First-principles data

GGA-PBEsol gives MgLaGa2 [P4/mmm] (remark: without LO-TO splitting) a highest zone-center phonon of 223 cm⁻¹.
r²SCAN gives Hf2Au3Li [P4mm] (on the lattice of Hf2Au3Cu) a density of states within about 0.2 eV of the Fermi level of 0.481 states/eV per atom, a Drude plasma energy (mean over directions) of 3.072 eV, a Drude plasma energy (in the basal plane) of 3.451 eV, a Drude plasma energy (along c) of 2.120 eV, a resistivity times mean free path, ρλ (mean over directions) of 25.78 10⁻¹⁶ Ω m² and a resistivity times mean free path, ρλ (in the basal plane) of 21.39 10⁻¹⁶ Ω m².
CAM-B3LYP gives Ni₂CuAgC₈N₈ [No. 38] a calculated band gap of 6.02 eV.
HSE gives LaTlSSe [P-6m2] a calculated band gap of 2.34 eV.
r²SCAN+rVV10 gives InB₃N₃As [No. 160] a volume of 10.1 Å³ per atom.
r²SCAN predicts that In₃AlSbP₃ [No. 6] has a density of 4.611 g/cm³, a mean distance to the nearest neighbour of 2.514 Å, a lattice constant a of 6.894 Å, a lattice constant b of 4.193 Å, a lattice constant c of 7.303 Å and a β of the conventional cell of 90.01 °.
PET-MAD-S 1.6 (machine-learned potential) predicts that alpha-Sn [No. 227] has a mean lattice thermal conductivity at 300 K of 17.75 W/(m K) and a mean lattice thermal conductivity at 300 K with a single isotope of each element of 18.80 W/(m K). As measured, Sn (I41/amd) has a thermal conductivity of 67 W/(m K) (273 K).
DFT-LDA predicts that TiNbCo₁₀ [No. 12] has a density of states within about 0.4 eV of the Fermi level of 1.264 states/eV per atom, a spin polarisation near the Fermi level of -30.49 % and a largest spin moment on one atom of 1.232 μB.
r²SCAN+rVV10 gives hexagonal Sb₂Te (biaxial ε_∥ = +3%, (0001) plane) a volume of 32.6 Å³ per atom.
r²SCAN gives L12 NbZn3 [Pm-3m] a phonon-limited resistivity at 300 K of 11.6 μΩ cm.
HISS gives Ag₄Se₃ [No. 141] a density of states within about 0.4 eV of the Fermi level of 0.330 states/eV per atom.
r²SCAN gives ordered In₀.₄Al₀.₆N [No. 166] (under 2.5 GPa) a lattice constant a of 3.020 Å, a lattice constant c of 37.54 Å, a density of 6.393 g/cm³, a mean distance to the nearest neighbour of 2.106 Å, a shortest distance from N to its first shell of neighbours of 2.061 Å and a longest distance from N to its first shell of neighbours of 2.269 Å.
HSE predicts that MgHg₄STe₄ [No. 119] (biaxial ε_∥ = +1.5%, (001) plane) has a calculated band gap of 0.52 eV.
DFT-LDA predicts that ScSi [No. 62] has a formation energy of -0.92 eV per atom.
GGA-PBEsol gives SrLu₂O₄ [No. 63] a volume of 13.9 Å³ per atom.
r²SCAN gives Ta₄AlSi [No. 97] a formation energy of -0.42 eV per atom.
DFT-LDA gives Cs₂Mg₂SnTe₄ [No. 12] (remark: doubtful) an electron effective mass of 0.35 electron masses.
r²SCAN predicts that Lu₂ZnTiO₆ [No. 148] (remark: without LO-TO splitting) has a highest zone-center phonon of 717 cm⁻¹.
GGA-PBEsol predicts that ordered SrTe₀.₇₅S₀.₂₅ [No. 221] has a longitudinal speed of sound in a polycrystal of 3.876 km/s, a transverse speed of sound in a polycrystal of 2.259 km/s and an elastic Debye temperature of 230.2 K.
r²SCAN+rVV10 predicts that BaZnOPo [No. 186] has a volume of 26.7 Å³ per atom.
r²SCAN+SOC gives hexagonal TiB₂ a volume of 8.5 Å³ per atom. Experimentally, it has a volume of 8.59 Å³/atom (diffraction).
r²SCAN+rVV10 predicts that V₄C₃ [No. 65] has a density of states within about 0.2 eV of the Fermi level of 0.571 states/eV per atom.
r²SCAN gives MgZn3S3Te [Amm2] a calculated band gap of 1.68 eV.
PET-OMAD-S+D3(BJ) (machine-learned potential) gives CsYCdBr₆ [No. 149] (remark: doubtful: it relaxed to a cell whose proportions differ from the given one's by over 8%) a formation energy of -1.76 eV per atom.